First-principles data

compound, symmetry, case, measured, functional, remark, result
SrMgNi2Si2, P-3m1, -, -, HSE12, -, computed bandgap energy 0.00 eV
cubic perovskite BaZrO3, -, P4/mbm starting geometry, -, BLYP, -, relative energy vs. the I4/mcm polymorph 0.070 meV/atom
Pt5CuP, P4/mmm, -, -, PBEsol, -, C33 338.7 GPa; C44 75.84 GPa; Poisson's ratio (Voigt–Reuss–Hill average) 0.358; longitudinal sound velocity v_l (polycrystalline) 4.500 km s⁻¹; v_t (polycrystal) 2.117 km s⁻¹; θ_D from elastic constants 290.3 K
Ta2O5, C2/m, -, -, LAK, -, harmonic mean of the directional hole effective masses 1.325 m₀
Pb5Si10C, P3m1, -, -, r2SCAN, -, formation energy from the elements 0.41 eV per atom
AlB2N3, C2/m, P = 1 GPa, -, r2SCAN+rVV10, -, d_max from N to its first coordination shell 1.514 Å; volumetric strain -2.524 %
GaBNP, C2/m, -, -, MGGAC, -, harmonic mean of the directional hole effective masses 0.481 m₀
RhCo3, P-6m2, +0.5% uniaxial strain along [0001], -, r2SCAN+rVV10, -, net magnetic moment μ 1.49 μ_B/atom
CsYHgSe3, Cmcm, +1.5% uniaxial strain along [010], -, vdW-DF-C09, -, harmonic mean of the directional hole effective masses 0.436 m₀
Pb2CuWO6, C2/m, -, -, r2SCAN, -, formation energy from the elements -1.60 eV per atom
Sr2SbTaO6, Fm-3m, at 6 GPa, -, HSE06@PBE, -, computed minimum direct band gap 2.154 eV
Ta2Co2Al, P4/mbm, (001)-plane biaxial strain: +1.5%, -, PBEsol, "doubtful: the k-mesh, or the interpolation on it, may be too coarse", density of states within about 0.2 eV of the Fermi energy 0.653 states/eV per atom
CuInSn, F-43m, -, -, PET-MAD-S 1.6 (machine-learned potential), without LO-TO splitting, maximum zone-center phonon frequency (no LO-TO splitting) 141 cm^-1
NaHgPbSb, F-43m, -, -, HSE06, doubtful: it includes the strain energy of another functional's geometry, formation energy from the elements -0.18 eV per atom
C6F4I2, P21/c, at 0.5 GPa, "C6F4I2 (P21/c) at ambient pressure: volume = 17.39 Å³/atom (180 K, diffraction)", HSE06+D3, -, V/N 17.7 Å^3/atom
ordered AgIn0.25Ga0.25Al0.5S2, Amm2, -, -, M06-HF, -, reflectance at 589 nm 9.596 %; index of refraction n for 589 nm light 1.898; extinction coefficient κ (λ = 589 nm) 0.000; index of refraction n for 193 nm light 2.129; extinction coefficient κ (λ = 193 nm) 0.000